Nb₂Se₃ [P2₁/m] was studied in GGA-PBEsol (remark: doubtful), where its length of lattice vector a equals 6.522 Å. Experimentally, it has a = 6.503, b = 3.434, c = 9.215 Å (diffraction, on the paper's own axes).
Within PET-MAD-S 1.6+D3(BJ) (machine-learned potential), LuBaO₂Cl [P4mm] is found to have a polycrystalline shear modulus in the Voigt-Reuss-Hill approximation of 20.60 GPa, a Hill Young's modulus EH of 54.68 GPa, a C11 of 98.06 GPa, a C12 of 57.03 GPa, a C13 of 37.23 GPa and a C33 of 52.85 GPa.
Within HSE06, WFeCoSi [F-43m] is found to have an atomic volume of 12 Å^3/atom.
Within r2SCAN+D3(BJ), AgSbAsF₁₂ [P1] (remark: doubtful: two programs disagree under rVV10) is found to have a length of lattice vector a of 5.066 Å.
Within GGA-PBEsol, Ru₃FeCo₄ [Im3̄m] is found to have an atomic volume of 12 Å^3/atom.
Within LDA, SnPbBa₂Se₃S [Pm] (uniaxially strained by +2% along [001]) is found to have a computed bandgap energy of 1.1 eV.
Within HSE06, SnPtLa [P6̄m2] is found to have a lowest ω_opt(Γ) (< 0 if imaginary) of 79.79 cm-1.
Lu₂N [R3̄m] (using the Sc₂N cell parameters) was studied in mBEEF, where its density of states within about 0.2 eV of the Fermi energy equals 0.510 states/eV per atom and its Fermi-surface average of vF equals 4.246 10⁵ m/s.
PbSi₆C [P3m1] was studied in PET-OMat-S (machine-learned potential), where its K0 equals 51 GPa.
FeGa [Pm-3m] was studied in HSE06 (remark: doubtful: the run may have ended in a false, metastable or unconverged electronic or spin state), where its maximum local spin moment equals 3.093 Bohr magnetons.
Al₂CdZn₃P₂N₈ [P1] was studied in PET-MAD-S 1.6 (machine-learned potential), where its polycrystalline shear modulus in the Voigt-Reuss-Hill approximation equals 95.61 GPa, its Hill Young's modulus EH equals 244.7 GPa, its isotropic Poisson ratio (VRH) equals 0.280, its vL (polycrystal) equals 7.792 km/s, its speed of sound (shear waves, polycrystal) equals 4.309 km/s and its Debye temperature from elastic constants equals 646.4 K.
BaCaSiS4 [P21/m] was studied in GGA-PBEsol, where its formation energy per atom equals -1.6 eV per atom.
Within B3LYP, SrBa₂Cl₆ [P6̄2m] (sheared by +1.5% between the [11̄00] and [0001] axes) is found to have a computed bandgap energy of 6.1 eV.
Within HSE06, MnP-type WP [Pnma] is found to have an atomic volume of 14 Å^3/atom. In the lab, it shows a volume of 14.39 Å³/atom (diffraction).
PbCs₂Cl₂At₂ [I4/mmm] (uniaxially strained by +2% along [110]) was studied in r²SCAN (remark: without LO-TO splitting), where its highest-frequency Γ mode without LO–TO splitting equals 106 cm-1.
Within optB86b-vdW, ZnAt₂ [P4₂/nmc] is found to have an atomic volume of 39 Å^3/atom.
Within r²SCAN, InLiSeTe [R3m] is found to have a hole effective mass (harmonic mean over directions) of 0.490 m_e.
Within r²SCAN, TiCsO₆Cl [P312] is found to have a total (electronic + ionic) dielectric constant of 12.
V₂HfN [P4/nmm] was studied in r²SCAN, where its density of states within about 0.2 eV of the Fermi energy equals 0.820 states/eV per atom.
Within HSE06, Ga₂Al₃PAs₄ [Imm2] (external pressure of 2 GPa) is found to have a first-shell P bond distance (max.) of 2.381 Å and a relative volume change of -2.428 %.
Within r²SCAN, AuPdRhLa [Pmmm] is found to have a formation energy per atom of -0.7 eV per atom.
Within r²SCAN, BiNa₂CsBr₆ [R3] ((0001) in-plane biaxial strain of -2.4%) is found to have a computed bandgap energy of 4.0 eV.
Within WC, LaO₂ [C2/m] is found to have a lowest ω_opt(Γ) (< 0 if imaginary) of 102.5 cm-1.
Within HSE06, NiRh₂Sc [P4/mmm] (using the ScRh₂Pt cell parameters) is found to have a computed bandgap energy of 0.0 eV.